First-principles data

Experimentally, InI2 (Pnna) has a volume of 42.98 Å³/atom (diffraction). According to r2SCAN+rVV10, trigonal InI$_{2}$ (indium diiodide) (P$\bar{3}$m1) has a volume of 37 Å³ per atom.
According to rev-vdW-DF2, monoclinic Br$_{5}$TeThY (Pm) has a volume of 30 Å³ per atom.
According to r²SCAN, cubic Ni$_{4}$ScZn (F$\bar{4}$3m) has a volume of 12 Å³ per atom.
According to r²SCAN, rhombohedral CsPbRh$_{3}$S$_{2}$ (R$\bar{3}$m) has a volume of 27 Å³ per atom.
According to r²SCAN, tetragonal BaCuFTe (P4/nmm) has a volume of 23 Å³ per atom.
At the r²SCAN level, orthorhombic CMoW (Pna2$_{1}$) shows a volume of 12 Å³ per atom.
At the PBE level, tetragonal B$_{2}$IrOs$_{4}$Ta$_{3}$ (P4/mbm) shows a volume of 14 Å³ per atom.
Experiment gives LuOI (P4/nmm) a volume of 22.80 Å³/atom (293 K, diffraction). At the r2SCAN+rVV10 level, tetragonal LuOI (lutetium oxyiodide) (P4/nmm) shows a volume of 23 Å³ per atom.